Computed values

| compound | symmetry | system | theory | remark | result | experiment |
|---|---|---|---|---|---|---|
| C15 ScIr2 | Fd-3m | - | GGA-PBEsol | - | E_form -0.7 eV/atom | formation enthalpy -199 kJ/mol (by direct synthesis calorimetry) |
| Pd2ZrGa | Fm-3m | - | GGA-PBEsol | - | mean atomic volume 16 Å^3/atom | - |
| rhombohedral antimony | R-3m | - | r2SCAN+rVV10, Reuss's bound at 300 K | - | bulk modulus 32 GPa | bulk modulus 39.8 GPa |
| SrBi2Nb2O9 | Cmc21 | - | PBE0 | - | theoretical smallest direct gap 4.52 eV | band gap 3.43 eV (powder, UV-visible absorption edge) |
| scheelite-type PbWO4 | I41/a | - | revTPSS | - | E_form -1.8 eV/atom | formation enthalpy -1121 kJ/mol (298 K) |
| orthorhombic CsTbCdSe3 | Cmcm | - | HSEsol | - | mean atomic volume 31 Å^3/atom | volume 31.23 Å³/atom (153 K, diffraction) |
| Rb5Li6B11O22 | C2 | - | optB88-vdW | - | lattice constant a 11.641 Å; cell length b 7.131 Å; lattice parameter c 13.740 Å; β 106.55 deg | - |
| SrTa2O6 | Pnma | - | SCAN | - | theoretical smallest direct gap 3.89 eV | band gap 4.4 eV (orthorhombic) |
| Pb2VO2(SeO3)2Cl | P21 | on the r2SCAN structure | r2SCANh | - | theoretical bandgap 2.3 eV | Pb2VO2(SeO3)2Cl (monoclinic): band gap 2.41 eV |
| monoclinic K4Ge(P2S6)2 | C2/c | - | B3LYP | it relaxed far from the starting structure | lattice constant a 13.702 Å; cell length b 8.331 Å; lattice parameter c 24.596 Å; β 104.44 deg | - |
| orthorhombic heptachromium tricarbide | - | - | B3LYP | - | theoretical bandgap 0.5 eV | Cr7C3 (phase not stated): band gap 0 eV (metallic, no gap) |
| KBiSe2 | R-3m | - | r²SCAN | - | lattice constant a 4.278 Å; lattice parameter c 23.066 Å | a = 4.264, c = 23.029 Å (298 K, synchrotron powder diffraction) |